TASK predicts that RuAl2 (Pnma) has a calculated energy gap of 0.00 eV. In the lab, RuAl2 (Fddd) shows a band gap of 0.3 eV (polycrystal, 95% dense, Arrhenius fit of resistivity above 500 K).
HSE06 predicts that RuHfGe (P-6m2) has a calculated energy gap of 0.00 eV.
r2SCAN+SOC predicts that GaIr3Y2 (R-3m) has a density of states N(E) averaged over approximately E_F ± 0.4 eV of 0.638 states/eV per atom.
PBEsol+DMFT predicts that FeCoNi3 (R3m) has a highest long-lived on-site d-electron moment in the paramagnetic (PM) phase of 1.798 Bohr magnetons and a maximum short-time (τ = 0) d-shell moment of 2.375 Bohr magnetons.
mBEEF gives a 2D slab of lutetium oxybromide (2L, parallel, top-layer Br over bottom-layer O) an electron affinity (EA) of 3.19 eV.
r2SCAN+SOC gives Ir2NbTiSiGe (P3m1) (m/n superlattice, m = 1, n = 1) an atomic volume of 14.9 Å³/atom.
PBEsol gives SnTiO4 (P2/c) (m/n superlattice, m = 1, n = 1) (remark: doubtful: two programs disagree under PBEsol) a real part of the complex refractive index at 589 nm of 2.653.
r2SCAN predicts that Mg2RbCsSb2 (P4mm) has a single-crystal elastic constant C33 of 25.70 GPa, a single-crystal elastic constant C44 of 7.32 GPa, a Poisson's ratio (Voigt–Reuss–Hill average) of 0.246, a longitudinal sound speed in the polycrystalline material of 3.022 km s⁻¹, a polycrystalline transverse sound velocity of 1.754 km s⁻¹ and an elastic Debye temperature θ_D of 176.1 K.
MACE-MPA-0 (machine-learned potential) predicts that ZnPtO2 (R-3m) has an atomic volume of 11.9 Å³/atom.
r2SCAN predicts that PtNb4 (R-3m) has a crystal density of 10.87 g/cm^3, an average nearest-neighbour interatomic distance of 2.770 Å, an a of 4.630 Å, a lattice constant c of 13.99 Å and an average nearest-neighbor distance around Nb (CN = 14) of 3.009 Å.
PBEsol predicts that MgZnSe2 (P-421m) (2 + 2 superlattice) has an atomic volume of 25.4 Å³/atom.
MACE-MPA-0 (machine-learned potential) predicts that Ru2BC (P-6m2) (m/n superlattice, m = 1, n = 1) has an atomic volume of 9.9 Å³/atom.
HSE06 predicts that TiGeO4 (I41/a) has a calculated energy gap of 4.28 eV.
SevenNet-0 (machine-learned potential) gives GaAlZnCoSc4 (R3m) (m/n superlattice, m = 1, n = 1) an incompressibility of 74 GPa.
r2SCAN predicts that Ga2In2PN2Sb (C2) (m/n superlattice, m = 1, n = 1) has a crystal density of 5.946 g/cm^3, an average nearest-neighbour interatomic distance of 2.182 Å, an a of 7.576 Å, a cell parameter along the b axis of 10.58 Å, a lattice constant c of 5.280 Å and a lattice angle β of the conventional cell of 133.5 deg.
HSE12s gives AlSnGaNi2 (P2/m) (m/n superlattice, m = 1, n = 1) a density of states N(E) averaged over approximately E_F ± 0.4 eV of 0.180 states/eV per atom.